Calculations on GaNaSSe in P3m1, #156 with PET-OMat-S (machine-learned potential) (remark: doubtful: it includes the strain energy of another functional's geometry) yield a formation enthalpy of -0.24 eV/atom.
With MACE-MPA-0 (machine-learned potential), we obtain for Heusler AlCrFe2 a formation enthalpy of -0.17 eV/atom.
With PBE, we obtain for the Hf-Ag-Sn compound Hf3Ag3Sn2 in P4mm, #99 (remark: doubtful: it includes the strain energy of another functional's geometry) a formation enthalpy of -0.12 eV/atom.
Calculations on CNSc in C2/m, #12 with PBEsol yield a formation enthalpy of -0.58 eV/atom.
Calculations on TiHfSi (titanium hafnium silicide) in P63/mmc, #194 with WC yield a formation enthalpy of -0.62 eV/atom.
With rSCAN, we obtain for TaWSe4 (tantalum tungsten selenide) in Cmmm, #65 (remark: doubtful: it includes the strain energy of another functional's geometry) a formation enthalpy of -0.40 eV/atom.
Calculations on AlCoTeSe in P3m1 with LDA yield a formation enthalpy of -0.21 eV/atom.
With LDA, we obtain for the Ta-Mo compound TaMo2 in Fmmm, #69 (remark: doubtful: it includes the strain energy of another functional's geometry) a formation enthalpy of -0.06 eV/atom.
Calculations on In3AlN4 (indium aluminum nitride) in P3m1, #156 with SCAN yield a formation enthalpy of -0.40 eV/atom.
With r2SCAN, we obtain for Ge2O6TiZr in Pmm2, #25 a formation enthalpy of -2.35 eV/atom.
Calculations on the Pt-Cu compound PtCu in P-6m2, #187 with SevenNet-0 (machine-learned potential) yield a formation enthalpy of -0.17 eV/atom.
Calculations on AlB2-type scandium diboride with PET-OMAD-S (machine-learned potential) yield a formation enthalpy of -0.89 eV/atom. As measured, it has a formation enthalpy of -307 kJ/mol (AlB2 type, solution calorimetry).
With optB88-vdW, we obtain for an atomically thin sheet of In2SSb2Te5 a formation enthalpy of -0.17 eV/atom.
Calculations on anatase-type tin(IV) oxide with LDA yield a formation enthalpy of -1.81 eV/atom. Experimentally, SnO2 (cassiterite, P42/mnm) has a formation enthalpy of -580.8 kJ/mol (298 K).
Calculations on the Zn-Al compound ZnAl in Fd-3m, #227 with PET-OMat-S (machine-learned potential) yield a formation enthalpy of 0.15 eV/atom.
With PBEsol, we obtain for CN3Nb2V2 in Cmmm, #65 a formation enthalpy of -1.02 eV/atom.
With MACE-MPA-0 (machine-learned potential), we obtain for GaInO3 (gallium indium oxide) in R32, #155 a formation enthalpy of -1.82 eV/atom.
Calculations on the W-Ag compound WAg in Cmmm, #65 with MACE-MPA-0 (machine-learned potential) (remark: doubtful: it relaxed to a cell whose proportions differ from the given one's by over 8%) yield a formation enthalpy of 0.66 eV/atom.
With PBE+D3(BJ), we obtain for Se3TeTiZr in P21/m, #11 a formation enthalpy of -1.11 eV/atom.
With rSCAN, we obtain for CdHgS2 (cadmium mercury sulfide) in P3m1, #156 a formation enthalpy of -0.54 eV/atom.
With PBEsol, we obtain for the Cu-Co-Ni-Al compound CuCoNi2Al4 in Pmmm, #47 a formation enthalpy of -0.53 eV/atom.
With SevenNet-0 (machine-learned potential), we obtain for Heusler Co2SnTi a formation enthalpy of -0.40 eV/atom. In experiments on it, the formation enthalpy is -154 kJ/mol (powder, 298 K, high-temperature direct synthesis calorimetry).
Calculations on Ca2ScTaO6 (calcium scandium tantalum oxide) in P4/mmm, #123 with r2SCAN+D3(BJ) yield a formation enthalpy of -3.37 eV/atom.
Calculations on C2SiTi in P3m1, #156 with PBEsol yield a formation enthalpy of -0.09 eV/atom.